DFT results

compound & space group & system & functional & remark & result & experiment \\
\hline
Fr2Se & - & (110)-cut slab, about 15 Å thick, with K for the outermost Fr & TM & - & ionization potential 3.60 eV & - \\
titanium monosulfide & P-6m2 & - & DFT-r2SCAN & - & lattice constant a 3.266 Å; lattice constant c 3.212 Å & a = 3.287, c = 3.21 Å (powder) \\
CsRb4Br5 & I4/mmm & (001) surface, 17.3 Å film & DFT-HSE06 & - & calculated band gap 5.29 eV & - \\
YbPd3Pt2 & Cmmm & - & LAK & doubtful: it includes the strain energy of another functional's geometry & energy of mixing from YbPt5 and YbPd5 in the P6/mmm structure -35.50 meV/atom & - \\
MnNi2Zn & I4/mmm & - & DFT-PBEsol & - & formation energy -0.15 eV per atom & - \\
Ta6InSn & Pm-3 & - & SevenNet-0 (machine-learned potential) & doubtful: the cell is unstable against strain in DFT & shear modulus (Hill average) 41.89 GPa; Young's modulus (Hill average) 117.1 GPa; Poisson's ratio (Hill average) 0.398; longitudinal speed of sound in a polycrystal 4.136 km/s; transverse speed of sound in a polycrystal 1.706 km/s; elastic Debye temperature 215.3 K & - \\
CsRb2CrF6 & Fm-3m & - & DFT-r2SCAN & - & net magnetic moment 0.30 μB per atom & - \\
Ag5Cu2 & R-3m & - & DFT-PBEsol & without LO-TO splitting & highest zone-center phonon frequency 240 cm⁻¹ & - \\